Calculations on CaSiF₆ (calcium hexafluorosilicate) (#225) with HSE06 hybrid DFT yield an electron band mass of 0.63 m₀.
Calculations on ordered BiSeI₀.₅Br₀.₅ (#6) with MACE-MPA-0+D3(BJ) (machine-learned potential) yield a volume per atom of 33.1 Å^3/atom.
With AM05, we obtain for chalcopyrite AuInTe₂ a ΔE_f of -0.20 eV/atom.
With r2SCAN meta-GGA, we obtain for BeMg4SSe4 (R3m) a ρ of 3.182 g/cm^3, a mean nearest-neighbour distance of 2.433 Å, an a-axis lattice constant of 4.045 Å, a lattice parameter c of 50.18 Å and a ⟨d⟩ from the Mg site to its 4 NNs of 2.519 Å.
With HSE12s, we obtain for ScHf₃O₂S₂ (#156) a D(E) averaged from about 0.2 eV below to about 0.2 eV above E_F of 0.506 states/eV per atom.
Calculations on Y₃Ir₂Pd (#123) with DFT (PBEsol) yield a resistivity ρ at 300 K of 11.1 μΩ-cm.
Calculations on ordered AuAlS₁.₅Se₀.₅ (#5) with MGGAC yield an orientationally averaged effective hole mass (harmonic average) of 0.777 m₀.
With Stillinger-Weber (force field), we obtain for ordered Cd₀.₅Hg₀.₅S (#122) (under biaxial strain of +0.5% in the (100) plane) (remark: without LO-TO splitting) a highest phonon wavenumber at q = 0 (without LO–TO splitting) of 366 cm-1.
With HSE06 hybrid DFT, we obtain for MgO₂ (magnesium peroxide) (#205) (under biaxial strain of -1.5% in the (001) plane) a lowest q = 0 optical phonon frequency ν_opt (minus sign if imaginary) of 223.7 cm-1.
Calculations on Rb₂KTlI₄ (#10) with DFT (PBEsol) yield a calculated band gap of 3.33 eV.
With r2SCAN+D3(BJ), we obtain for Al4TeSeS2 (R3m) (at 2 GPa) a lowest q = 0 optical phonon frequency ν_opt (minus sign if imaginary) of 30.23 cm-1.
With HSE12s, we obtain for GeC (R-3m) (-1% biaxial strain in the (0001) plane) a calculated band gap of 0.98 eV.
With HSE06 hybrid DFT, we obtain for FePb (#191) a lowest q = 0 optical phonon frequency ν_opt (minus sign if imaginary) of 46.71 cm-1.
Calculations on NiAs-type SnCu (under biaxial strain of -2.4% in the (101̄0) plane) with HSE06 hybrid DFT yield a volume per atom of 18.5 Å^3/atom. In experiments on unstrained SnCu (P63/mmc), the volume is 19.33 Å³/atom (diffraction).
Calculations on TiZn₅ (#65) with HSE06 hybrid DFT yield a ΔE_f of -0.10 eV/atom.
With AM05, we obtain for Ba4LiAg3P4 (Imm2) (remark: doubtful: it includes the strain energy of another functional's geometry) a ΔE_f of -0.79 eV/atom.